Computed values

DFT (r2SCAN) run on hexagonal SrRh3Sb2 (space group P6/mmm) finished: volume = 20.4 Å3/atom
hybrid DFT (HSE06) run on monoclinic Ho2O3 (space group C2/m) finished: volume = 13.4 Å3/atom [measured: Ho2O3 (Ia-3): volume 14.80 Å³/atom (diffraction)]
DFT (r2SCAN) run on rhombohedral NiMnS2 (space group R-3m) finished: mass density = 4.55 g/cm^3, cohesive energy per atom = 4.09 eV/atom
DFT (PBE) run on tetragonal KOs2O6 (space group P4/mmm) finished: volume = 12.6 Å3/atom [measured: KOs2O6 (Fd-3m): volume 14.25 Å³/atom (diffraction)]
DFT (PBE) run on cryolite-type Na3DyCl6 (space group P2_1/c) (remark: 4f moments left out) finished: net magnetization = 0.00 μ_B/atom
r2SCAN+U run on triclinic Cr2O3(AsO4) (space group P1) finished: volume = 12.6 Å3/atom
hybrid DFT (HSE06) run on trigonal Sc2CF2 (space group P-3m1) finished: calculated electronic band gap = 1.85 eV
DFT (r2SCAN) run on monoclinic BaYFe2O6 (space group Pc) finished: mass density = 6.08 g/cm^3, energy relative to the most stable decomposition products = 67 meV/atom, cohesive energy per atom = 5.72 eV/atom
DFT (r2SCAN) run on monoclinic CsAgCoF5 (space group C2/c) finished: mass density = 4.92 g/cm^3, energy relative to the most stable decomposition products = 9 meV/atom, cohesive energy per atom = 3.79 eV/atom
DFT (PBE) run on B2 HfNi finished: net magnetization = 0.00 μ_B/atom
DFT (r2SCAN) run on orthorhombic Na2ZrS3 (space group Imm2) finished: heat of formation = -1.67 eV/atom
r2SCAN+rVV10 run on orthorhombic Cs3Pd2O4 (space group Cmcm) finished: calculated electronic band gap = 0.00 eV
PBEsol against the same mixture run on Cs3Zn4Sb5O18 (space group P321), compare: mixture finished: ΔE vs. competing-phase mixture (PBEsol) = 14 meV/atom
r2SCAN+rVV10 run on triclinic MgSnO2(OH)2 (space group P1) finished: net magnetization = 0.00 μ_B/atom
DFT (r2SCAN) run on orthorhombic Hf3GeN (space group Cmcm) finished: mass density = 12.85 g/cm^3, energy relative to the most stable decomposition products = -20 meV/atom, cohesive energy per atom = 6.83 eV/atom, density of states at the Fermi energy = 0.40 per eV per atom
r2SCAN+rVV10 run on Fe(OH)3 (space group P63) finished: highest magnetic moment on any atom = 3.91 μB, saturation magnetization = 0.00 T, energetic preference for ferromagnetism over the lowest-lying alternative ordering = -205 meV per magnetic atom